Calculated properties

Compound	Space group	System	Theory	Volume [Å³/atom]	experiment
Na2PbSnCl6	R3	-	r2SCAN	29	-
CuSbSiTe4	I-4	-	LDA	31	-
ordered Mg₀.₂₅Zn₀.₇₅Te	#160	-	r2SCAN	30	-
Ta2Pb	I4/mmm	-3.6% biaxial strain in the (110) plane	PBEsol	18	-
AlLaSn	#194	-	HSE06	26	-
Hf₃Cu	#123	-	optPBE-vdW	20	-
rhombohedral BaTiO₃	#160	uniaxial strain ε = +1.5% along [11-20]	SevenNet-l3i5 (machine-learned potential)	14	unstrained BaTiO3 (R3m): volume = 12.83 Å³/atom (diffraction)
TiCr₂	#227	-	revTPSS	13	TiCr2 (P63/mmc): volume = 14.05 Å³/atom (diffraction)
ordered Si₀.₅Ge₀.₅	#186	ε_biax = +1% in the (10-10) plane	PBE0-1/3	21	-
Cu2SiS3	Cmc21	-3% biaxial strain in the (001) plane	vdW-DF	19	-
B₂CSe	#122	-	LDA	9	-
MgHfIr₂	#225	-	rev-vdW-DF2	16	-
Hf₄CN	#65	-	r2SCAN	16	-
RbCsI₂O₆	#6	-	r2SCAN	20	-
Li2RbPSeS3	Cm	-	PET-OMat-S (machine-learned potential)	24	-
cubic BaSnO₃	-	-	TPSS	14	volume = 13.87 Å³/atom (diffraction)
TiCoCu	#63	-	SevenNet-l3i5 (machine-learned potential)	13	-
Nb₂Pd	#129	external pressure of 2 GPa	r2SCAN+rVV10+SOC	17	-
Ni₆BiSb	#65	-	PBEsol	13	-
rock-salt ScP	#225	-	PBEsol	18	volume = 18.74 Å³/atom (diffraction)
In₃AlGa₂Sb₆	#157	-	PET-MAD-S 1.6 (machine-learned potential)	32	-
LiBSe₂	#122	external pressure of 3 GPa	LDA	17	-
ZrTaAu	#129	-	PET-OMAD-S (machine-learned potential)	19	-
tetragonal SrCuO₂	-	-	r2SCAN+D3(BJ)	13	-
BaRh₂GeAs	#107	ε_biax = +1.5% in the (001) plane	HISS+SOC	21	-
KScS₂	#166	-	WC	22	volume = 22.76 Å³/atom (292 K, diffraction)
Hg₃STe₂	#44	-	r2SCAN+D3(BJ)+SOC	31	-
Y₄Ti₄SiGe₃	#107	-	MACE-MPA-0 (machine-learned potential)	21	-
Ga₄Al₃P₃Sb₄	#160	-	r2SCAN	25	-
SnGeSe4	C2	-1% uniaxial strain along [100]	r2SCANh	30	-
Sc₃GeTe₂	#71	-	N12	23	-
Zr₂C	#136	-	PET-OMat-S (machine-learned potential)	17	-